Simulation summary

crystal; space group; theory; bulk modulus B [GPa]; measured
ordered Hf0.5Zr0.5B2; P6/mmm, hexagonal; DFT-r2SCAN; 250; -
La2Ru3Ir; R-3m; DFT-r2SCAN; 160; -
Mg6MnSe8; Fm-3m, cubic; DFT-r2SCAN; 58; -
SrIrO4; Pbcm, orthorhombic; DFT-r2SCAN; 133; -
ScAl3; I4/mmm, tetragonal; DFT-r2SCAN; 91; ScAl3 (L12 ordered cubic, Pm-3m): bulk modulus = 91.5 GPa (298 K)
As2Se2S; R-3m, rhombohedral; r2SCAN+rVV10; 41; -
NaBiSeS; R3m, rhombohedral; r2SCAN+rVV10; 44; -
Mg2IrZn3; R-3m, rhombohedral; DFT-r2SCAN; 112; -
Ca7TaSi2N9; P21/m; DFT-r2SCAN; 109; -
HoOs2Si2; I4/mmm; DFT-r2SCAN; 182; -
RhPdCuZn; F-43m, cubic; DFT-r2SCAN; 185; -
LiMg(NH3)2(BH4)3; P6_3/m, hexagonal; DFT-r2SCAN; 18; -
Mg2NiO3; P-3m1, trigonal; r2SCAN+U; 181; -
MgNb4VO12; P1, triclinic; r2SCAN+U; 115; -
ZrNiRuAl; F-43m; DFT-r2SCAN; 177; -
C25H31O2Rh; P1, triclinic; r2SCAN+rVV10; 12; -